BaY2CoO5 (Pnma): calculated and measured properties

Volume
- calculated, HSE06: 13.73 Å³/atom
- calculated, r2SCAN+U: 13.82 Å³/atom
- experiment: 13.78 Å³/atom (diffraction)